DFT results

FeH10N4O8S2 (space group P-1, triclinic) / r2SCAN+rVV10 / volume: 9 Å³/atom; vs experimental value: volume 8.78 Å³/atom (120 K, diffraction)
HfSi2O6 (space group C2/c) / DFT (r2SCAN) / volume: 13 Å³/atom
CCr2Mo (space group Cmcm, orthorhombic) / DFT (r2SCAN) / volume: 10 Å³/atom
As8RuS7Si8 (space group P1, triclinic) / r2SCAN+rVV10 / volume: 22 Å³/atom
AsIn2P (space group I-42d, tetragonal) / HSE06+D3 / volume: 26 Å³/atom
MgSSe2Zn2 (space group Cmc2_1, orthorhombic) / r2SCAN+rVV10 / volume: 23 Å³/atom
C3Nb2Ta (space group C2/m, monoclinic) / DFT (r2SCAN) / volume: 11 Å³/atom
SrGe3 (space group I4/mmm) / r2SCAN+rVV10 / volume: 22 Å³/atom
GeTa24W7 (space group Fm-3m, cubic) / DFT (r2SCAN) / volume: 17 Å³/atom
GeIn2MgN4 (space group Pc, monoclinic) / DFT (r2SCAN) / volume: 14 Å³/atom
Er2HfO12Rh2Th2 (space group C2/m, monoclinic) / DFT (r2SCAN) / volume: 13 Å³/atom
Ni6TiZn (space group Cmmm, orthorhombic) / DFT (r2SCAN) / volume: 11 Å³/atom
Cu2Ag (space group I4/mmm) / DFT (r2SCAN) / volume: 13 Å³/atom
CoGa2Zr (space group I4mm, tetragonal) / DFT (r2SCAN) / volume: 15 Å³/atom
Cu6TiZn (space group C2/m, monoclinic) / r2SCAN+rVV10 / volume: 12 Å³/atom
CuHg2InS4 (space group I-4, tetragonal) / DFT (r2SCAN) / volume: 23 Å³/atom
B4MoNb2Ti3 (space group P2/m, monoclinic) / DFT (r2SCAN) / volume: 12 Å³/atom
Cd8GaGe2P16Sn4V (space group I-4, tetragonal), nonmagnetic calculation / r2SCANh / volume: 24 Å³/atom
Ra6VO8 (space group Fm-3m) / DFT (r2SCAN) / volume: 22 Å³/atom
CuSbAs2 (space group I-42d) / DFT (r2SCAN) / volume: 24 Å³/atom
Ga3IrTb (space group Pnma, orthorhombic) / DFT (r2SCAN) / volume: 19 Å³/atom
Nd4MgIr (space group F-43m) / DFT (PBEsol) / volume: 28 Å³/atom
Mo4W5 (space group I4/mmm, tetragonal) / DFT (r2SCAN) / volume: 16 Å³/atom
Ho2Rh3Ga (space group P-3m1) / DFT (r2SCAN) / volume: 17 Å³/atom
InO4Os (space group P2/c, monoclinic) / DFT (r2SCAN) / volume: 12 Å³/atom
C5HfZr4 (space group I4/mmm, tetragonal) / DFT (r2SCAN) / volume: 13 Å³/atom
CuGa2AsS2 (space group I-4m2) / hybrid DFT (HSE06) / volume: 20 Å³/atom
AgAu5 (space group Cm, monoclinic) / DFT (r2SCAN) / volume: 18 Å³/atom
NNb2 (space group P-3m1, trigonal) / DFT (r2SCAN) / volume: 14 Å³/atom
Bi2In2Te5 (space group P-3m1) / rev-vdW-DF2 / volume: 33 Å³/atom
Au5Cu2In (space group P4/mmm, tetragonal) / DFT (r2SCAN) / volume: 16 Å³/atom
Fe6Ge2U3 (space group Im-3m, cubic) / DFT (r2SCAN) / volume: 16 Å³/atom